First-principles data

formula & space group & case & method & remark & result & lab value \\
\hline
hexagonal Nb2CO & P-6m2 & (11-20) surface plane, d_slab = 6.0 Å & GGA-PBE & - & specific surface energy 2.45 J m-2 & - \\
tetragonal IrO2 (iridium oxide) & P42/mnm & (001) surface plane, d_slab = 4.7 Å & GGA-PBEsol & - & electronic density of states near the Fermi level (within about 0.2 eV) 1.043 states/eV per atom & - \\
trigonal ordered Si0.5Ge0.5 & P3m1 & neutral missing Ge atom (site 1 of 3), +1.5% biaxial strain in the (0001) plane (cubic {111}), 24-atom supercell & GGA-PBEsol & - & average outward relaxation of the first-neighbor shell around the defect -0.173 angstrom; greatest distance moved by any host atom 0.463 angstrom & - \\
rhombohedral Al2O3 (aluminum oxide) & R3m & neutral missing Al atom (6-fold site), calculated in a cell of 35 atoms & GGA-PBE & - & total magnetization of the cell 3 Bohr magnetons; max. atomic spin moment ms 0.447 Bohr magnetons & - \\
AlGa3P2As2 & Pm & - & GFN1-xTB (tight binding) & - & volume per atom 22.7 Å3/atom & - \\
hexagonal FeGe & P6/mmm & (10-10) surface, 11.5 Å film & GGA-PBE & - & mean nearest-neighbour distance 2.442 angstrom; z_max − z_min of the slab's atomic positions 9.922 angstrom; minimum atomic pair distance r_min 2.412 angstrom & - \\
trigonal ordered Sn0.5Si0.5C & P3m1 & - & PET-OMat-S (machine-learned potential) & - & enthalpy of formation 0.42 eV per atom & - \\
monoclinic ordered GeS0.5Se0.5 & P21/m & - & HSE06@PBE & - & calculated min. direct gap 1.772 eV & GeS0.5Se0.5 (alloy, Pnma): smallest direct gap = 1.38 eV (polarised absorption and photoreflectance) \\
tetragonal ordered Al0.5In0.5 & P4/mmm & - & GGA-PBE & doubtful: the cell and its end members may not have kept one structure & alloy formation energy referenced to the Fm-3m phases of aluminum and indium 182.9 meV per atom & - \\
MgZnSnO4 & Imma & - & MACE-MPA-0 (machine-learned potential) & - & volume per atom 11.8 Å3/atom & - \\
orthorhombic Li2TiO3 (lithium titanium oxide) & Immm & - & MACE-MPA-0 (machine-learned potential) & - & volume per atom 8.9 Å3/atom & Li2TiO3 (C2/c): volume = 8.86 Å³/atom (diffraction) \\
cubic K2S (potassium sulfide) & Fm-3m & (111) surface plane, d_slab = 17.2 Å & HSEsol & - & E_vac − E_CBM 0.99 eV & - \\
CdI2-type SnSe2 & - & sheet, 4-layer stack & PBE+D3(BJ) & - & ionization potential (IP) 5.85 eV & - \\
PbSnBr4 (lead tin bromide) & - & sheet & HSEsol & - & ionization potential (IP) 7.18 eV & - \\
hexagonal W-Rh compound WRh3 & P63/mmc & (0001) surface plane, d_slab = 10.8 Å & GGA-PBEsol & - & WF 5.32 eV & - \\
α-quartz SiO2 & - & (0001) surface plane, d_slab = 9.1 Å & PBE0@PBE & - & calculated min. direct gap 6.452 eV & bulk SiO2 (P42/mnm): optical gap = 8.75 eV (single crystal, 290 K, optical absorption threshold) \\
hexagonal ordered W0.75Mo0.25S2 & P-6m2 & In on the W site (site 2 of 2), substituted fraction x = 1/12 & PBE+D3(BJ) & doubtful & total magnetization of the cell 0.150 Bohr magnetons; max. atomic spin moment ms 0.018 Bohr magnetons & - \\
hexagonal ZrS (zirconium sulfide) & P63/mmc & (10-10) surface plane, d_slab = 8.7 Å & r²SCAN & - & specific surface energy 1.28 J m-2 & - \\
tetragonal TiCrN2 (titanium chromium nitride) & P4/mmm & (110) surface plane, d_slab = 8.4 Å & GGA-PBE & - & net magnetic moment μ 0.69 μB per atom & - \\
trigonal Pt-Cu-Al compound PtCuAl3 & P3m1 & - & PET-OMAD-S (machine-learned potential) & - & lowest Γ-point phonon frequency excluding acoustic modes (imaginary reported as negative) 108.9 cm^-1 & - \\
tetragonal ordered Mg0.5Zn0.5Se & P-4m2 & - & HSE06@PBE & - & calculated band gap Eg 2.64 eV & - \\
orthorhombic ordered Al0.25In0.5Ga0.25Te & I222 & - & GGA-PBE & - & maximum phonon frequency at Γ (simulation cell) 212.6 cm^-1 & - \\
rhombohedral GeBi2Te4 & R3m & - & DFT-LDA & - & calculated min. direct gap 0.360 eV & GeBi2Te4 (R-3m): band gap = 0.2 eV \\
monoclinic Ga5AlSb3P3 & Cm & - & GGA-PBE & - & enthalpy of formation -0.26 eV per atom & - \\
triclinic Si7C5Ge2 & P1 & - & GGA-PBE & - & electronic density of states near the Fermi level (within about 0.4 eV) 0.127 states/eV per atom & - \\
trigonal ordered In0.5Ga0.5S0.75Se0.25 & P3m1 & neutral Se-on-Ga antisite defect (site 2 of 2), calculated in a cell of 32 atoms & vdW-DF-cx & doubtful & total magnetization of the cell 0.980 Bohr magnetons; max. atomic spin moment ms 0.398 Bohr magnetons & - \\
rhombohedral PbCdTe2 (lead cadmium telluride) & R-3m & Li on the Pb site, substituted fraction x = 1/7 & RPBE & - & calculated occupied-unoccupied gap 0.000 eV & - \\
alpha-Si3N4 & P31c & Bi substituting for Si (site 2 of 2), 1 in 12 & SCAN & - & max. atomic spin moment ms 0.190 Bohr magnetons & - \\
monoclinic ordered Sn0.5Si0.5O2 & P21 & neutral missing O atom (site 3 of 4), calculated in a cell of 24 atoms & GGA-PBE & - & calculated largest eigenvalue gap in the neighborhood of the Fermi level 1.992 eV; calculated occupied-unoccupied gap 1.992 eV & - \\
IrCuAl4 & I422 & - & GGA-PBEsol & without LO-TO splitting & ω_max(Γ) 347 cm^-1 & - \\
ZnCdO2 & - & (110) film, about 9 Å thick ({100} on the underlying cubic axes), with Mn for the outermost Cd & HSE03 & - & max. atomic spin moment ms 4.166 Bohr magnetons & - \\
cubic NaAg3F4 (sodium silver fluoride) & Pm-3m & - & PET-MAD-S 1.6 (machine-learned potential) & - & volume per atom 14.6 Å3/atom & - \\